Calculated properties

formula & symmetry & case & theory & remark & result & experiment \\
\hline
In4P3As & Cm & +0.5% biaxial strain in the (001) plane & GFN1-xTB (tight binding) & - & E_strained − E_unstrained 0.363 meV per atom; half-trace of the in-plane stress tensor (compression negative) 0.428 GPa & - \\
monoclinic NbTaAl₂S₈ & #5 & +3% (001) biaxial strain & MACE-MPA-0 (machine-learned potential) & - & V/N 29.0 Å3/atom & - \\
orthorhombic Cd₂MgSSe₂ & #44 & -1.2% (001) biaxial strain & DFT-LDA & doubtful & min. optical phonon freq. at Γ (imag. as negative) 41.86 cm^-1 & - \\
rutile VO₂ & - & - & r²SCAN & doubtful: it includes the strain energy of another functional's geometry & E_f -2.66 eV per atom & formation enthalpy -713 kJ/mol, or -2.46 eV/atom (tetragonal) \\
rhombohedral TiGe & #166 & - & r²SCAN & - & V/N 16.2 Å3/atom & - \\
rhombohedral WS₂ & #160 & at 3 GPa & GFN1-xTB (tight binding) & - & theoretical direct gap Eg,dir 2.037 eV & WS2 (3R, R3m) at ambient pressure: smallest direct gap 2.06 eV (77 K, A exciton transition energy, exciton binding not added) \\
cubic WSi₂ & #225 & - & WC & - & density of states within about 0.2 eV of the Fermi energy 0.823 states/eV per atom & - \\
CuAu-ordered InGaP₂ & #115 & +2.4% (001) biaxial strain & DFT-LDA & - & V/N 22.7 Å3/atom & - \\
trigonal GeSi₄C₄Sn & #156 & (0001) plane strained biaxially by +1.5%, remaining dimensions unchanged & DFT-LDA & doubtful & density of states within about 0.2 eV of the Fermi energy 0.199 states/eV per atom & - \\
CsLuCl4 & R-3m & - & GGA-PBEsol & - & E_f -2.16 eV per atom & - \\
rutile FeF₂ & - & - & GGA-PBE & without LO-TO splitting & ω_max(Γ) 460 cm^-1 & highest zone-centre phonon 494 cm⁻¹ (Raman) \\
rhombohedral W₄Ti & #166 & - & GGA-PBEsol & - & V/N 15.4 Å3/atom & - \\
rhombohedral CuCNSe & #160 & - & GGA-PBEsol & without LO-TO splitting & ω_max(Γ) 2179 cm^-1 & - \\
trigonal BaGeCO & #156 & keeping the PbGeCO lattice & AM05 & - & density of states within about 0.2 eV of the Fermi energy 1.015 states/eV per atom; average Fermi velocity 2.187 10⁵ m/s & - \\
RbSr2AsI2 & P-6m2 & - & GGA-PBEsol & - & Debye temperature from elastic constants 172.3 K & - \\
orthorhombic CdAu₄K₂S₄ & #72 & +1% (010) biaxial strain & GGA-PBE & - & largest S–ligand distance in the first coordination shell 2.329 Å & - \\
GeBi2Ga2Se7 & P-3m1 & - & DFT-LDA & - & density of states within about 0.4 eV of the Fermi energy 0.185 states/eV per atom & - \\
Bi-IV & - & -1.6% (001) biaxial strain & GGA-PBEsol & - & V/N 30.4 Å3/atom & unstrained Bi (R-3m): volume 35.38 Å³/atom (diffraction) \\
awaruite (FeNi₃) & - & (001) plane strained biaxially by -4.5%, remaining dimensions unchanged & DFT-LDA & doubtful: it includes the strain energy of another functional's geometry & E_strained − E_unstrained -40.65 meV per atom & - \\
Al2NP & R3m & +0.8% uniaxial strain along [1-100] & r²SCAN & - & E_strained − E_unstrained 0.497 meV per atom; applied uniaxial stress (σ > 0 for tension) 1.360 GPa & - \\
orthorhombic AlCuAg & #44 & at 6 GPa & MACE-MPA-0 (machine-learned potential) & doubtful: it relaxed to a cell whose proportions differ from the given one's by over 8% & V/N 14.0 Å3/atom & - \\
trigonal GaCuS₂ & #156 & -2% (0001) biaxial strain & PBE+D3 & - & V/N 18.6 Å3/atom & unstrained GaCuS2 (I-42d): volume 18.75 Å³/atom (diffraction) \\
cubic Cd₄SeS₃ & #215 & - & GGA-PBEsol & - & G_VRH 16.82 GPa; Young's modulus E in the Hill approximation 46.08 GPa; elastic stiffness c11 71.51 GPa; elastic stiffness c12 52.67 GPa; elastic stiffness c44 24.80 GPa & - \\
orthorhombic V₂Zr₃N₅ & #71 & - & r²SCAN & - & E_f -1.67 eV per atom & - \\